Computed values

- CrOsTa2 (space group P4/mmm): vdW-DF energy of formation -0.30 eV per atom
- Bi2F2OSr2Ti2 (space group I4/mmm): PBEsol density of states within about 0.2 eV of the Fermi level 0.381 states/eV per atom
- As2BaZn2 (space group P-3m1), biaxially strained by -2% in the (0001) plane: HSE06 calculated smallest direct gap 0.953 eV, median energy of the optical transitions 3.802 eV
- CuSnSb2 (space group I-42d), -0.75% biaxial strain in the (001) plane: HSE06 calculated band gap 0.00 eV
- AgAsS4Sr (space group I-4): HSE06 volume 29.7 Å³ per atom
- CuAg3Hg2Si2S8 (space group P1), at 1 GPa: evGW0@r²SCAN calculated band gap 1.39 eV
- body-centered cubic Mo: spline MEAM (force field) volume 15.9 Å³ per atom [observed: volume = 15.58 Å³/atom (diffraction)]
- Ca2CoPdZn (space group Imm2), in the Ca2IrPdZn lattice: PBEsol net moment 0.05 μB per atom
- Cu2MoTe4 (space group I-42m): evGW0@r²SCAN calculated smallest direct gap 1.052 eV
- YMnFeGe2 (space group I-4m2), +0.75% biaxial strain in the (001) plane: SevenNet-l3i5 (machine-learned potential) energy relative to the unstrained cell 0.869 meV/atom, mean in-plane stress, positive in tension 1.103 GPa
- Fe6Ge4Si2Ti (space group P6/mmm), -1.5% [1-100] uniaxial strain: r2SCAN (remark: doubtful: this method may have relaxed the cell to another structure than the given one) energy relative to the unstrained cell 2.022 meV/atom, uniaxial stress, positive in tension -3.333 GPa
- Au8SiGe3S12 (space group P1): r2SCAN hole mass (harmonic mean over directions) 1.143 m_e